{"compound": "monoclinic MnLiO2", "space_group": "C2", "method": "r²SCAN", "volume per atom [A^3/atom]": 8.8, "observed": "MnLiO2 (Pmmn): volume 9.24 Å³/atom (diffraction)"}
{"compound": "orthorhombic TbSI", "space_group": "Cmcm", "method": "GGA-PBE", "remark": "4f moments left out", "net magnetization [μ_B/atom]": 0.00}
{"compound": "calcite-type GaBO3", "method": "DD-r2SCANH with spin-orbit coupling", "computed band gap [eV]": 7.92}
{"compound": "tetragonal MnNb2B2", "space_group": "P4/mbm", "method": "r²SCAN", "volume per atom [A^3/atom]": 11.5}
{"compound": "orthorhombic Bi2CdRa2", "space_group": "Ibam", "method": "r2SCAN+rVV10", "compression modulus [GPa]": 30}
{"compound": "cubic BiPtAc", "space_group": "F-43m", "method": "r2SCAN+rVV10", "theoretical density [g/cc]": 11.78, "cohesive energy per atom [eV/atom]": 5.22, "total DOS at the Fermi energy [per eV per atom]": 0.016}
{"compound": "rhombohedral VLaO3", "space_group": "R-3m", "method": "PBE+U", "remark": "the magnetic order is undecided", "net magnetization [μ_B/atom]": 0.00}
{"compound": "orthorhombic NiLi2Cl4", "space_group": "Cmmm", "method": "r2SCAN+U", "net magnetization [μ_B/atom]": 0.00}
{"compound": "tetragonal Cu2YLiO4", "space_group": "I41/a", "method": "r²SCAN", "theoretical density [g/cc]": 5.55, "cohesive energy per atom [eV/atom]": 4.68}
{"compound": "cubic MnHgCs2Cl6", "space_group": "Fm-3m", "method": "r²SCAN", "formation enthalpy [eV/atom]": -1.69}
{"compound": "RbNaPdH2", "space_group": "P4/nmm", "method": "r²SCAN", "net magnetization [μ_B/atom]": 0.00}
{"compound": "tetragonal Mn2PrBaO5", "space_group": "P4/mmm", "method": "HSE", "remark": "4f levels left out", "HSE06 band gap [eV]": 0.00}
{"compound": "rhombohedral GaCr3", "space_group": "R-3m", "method": "r2SCAN+rVV10", "net magnetization [μ_B/atom]": 0.00}
{"compound": "orthorhombic USi", "space_group": "Imma", "method": "GGA-PBEsol", "f-electron excitation energy to the unoccupied bands in the Hubbard-I approximation [eV]": 0.4}
{"compound": "monoclinic Yb7Ce2O10", "space_group": "P2/m", "method": "HSE", "HSE06 band gap [eV]": 0.38}
{"compound": "Zr5Pd2Au8Zn5", "space_group": "I4/mmm", "method": "GGA-PBE", "volume per atom [A^3/atom]": 17.9}
{"compound": "tetragonal ReCo2O6", "space_group": "P42nm", "system": "double counting: following, kelvin: 600", "method": "PBEsol+DMFT at 600 K, paramagnetic", "DMFT-calculated electronic gap of the paramagnet [eV]": 0.6, "maximum persistent local moment μ_loc (one Cartesian component, paramagnetic DMFT) [Bohr magnetons]": 2.7, "largest DMFT instantaneous local moment m_inst along the spin quantisation axis [Bohr magnetons]": 2.81}
{"compound": "tetragonal Ca2Ba2As2O", "space_group": "I4/mmm", "method": "r²SCAN", "high-frequency dielectric constant ε∞ (r2SCAN)": 7.44}
{"compound": "orthorhombic Tc2CaBaO6", "space_group": "Pmn21", "method": "r²SCAN", "theoretical density [g/cc]": 6.24, "energy relative to competing phases [meV per atom]": 55, "cohesive energy per atom [eV/atom]": 5.74}
{"compound": "Ba2ScGaTe5", "space_group": "Cmc21", "method": "r2SCAN+rVV10", "net magnetization [μ_B/atom]": 0.00}
{"compound": "tetragonal MnCl2", "space_group": "P42/mnm", "method": "r2SCAN+U", "theoretical density [g/cc]": 3.02, "energy relative to competing phases [meV per atom]": 15, "observed": "MnCl2 (scacchite, R-3m): density 2.977 g/cm³ (298 K, specific gravity)"}
{"compound": "monoclinic MnAg2O2", "space_group": "C2/m", "method": "r2SCAN+rVV10", "net magnetization [μ_B/atom]": 0.00}
{"compound": "Rh2CuSi", "space_group": "Fm-3m", "system": "compare: mixture", "method": "RPBE", "GGA-RPBE atomic volume [A^3/atom]": 13.04, "formation energy computed using the RPBE functional [eV/atom]": -0.513}
{"compound": "tetragonal Mn3SbO8", "space_group": "P-421m", "method": "r2SCAN+U", "largest atom-resolved magnetic moment [Bohr magnetons]": 3.06, "magnetization [T]": 0.95, "abs(P(EF)) [%]": 100, "energy change from FM to the most stable non-FM ordering [meV per magnetic atom]": 17.2}
{"compound": "PdBr2", "space_group": "C2/m", "method": "r²SCAN", "volume per atom [A^3/atom]": 29.3, "observed": "PdBr2 (C2/c): volume 27.39 Å³/atom (diffraction)"}
{"compound": "half-Heusler IrTiSb", "method": "r²SCAN", "compression modulus [GPa]": 172}
{"compound": "orthorhombic Pd6Cs3S8", "space_group": "Amm2", "method": "r²SCAN", "theoretical density [g/cc]": 4.46, "energy relative to competing phases [meV per atom]": 47, "cohesive energy per atom [eV/atom]": 3.71, "total DOS at the Fermi energy [per eV per atom]": 0.67}
{"compound": "cubic MgKH3", "space_group": "Pm-3m", "method": "HSE", "computed band gap [eV]": 3.56}
{"compound": "tetragonal Co6Fe5Mn4Si5", "space_group": "I-4", "method": "r²SCAN", "formation enthalpy [eV/atom]": -0.34}
{"compound": "Li2GeVO5", "space_group": "P4/nmm", "method": "r2SCAN+U", "volume per atom [A^3/atom]": 10.6}
{"compound": "monoclinic Sb2O5", "space_group": "C2/c", "system": "treated as non-magnetic", "method": "r2SCAN+U", "theoretical density [g/cc]": 6.65, "observed": "Sb2O5 (C2/c): density 6.7 g/cm³"}
{"compound": "monoclinic Ca5B3O9F", "space_group": "Cm", "method": "GGA-PBE", "formation enthalpy [eV/atom]": -3.00}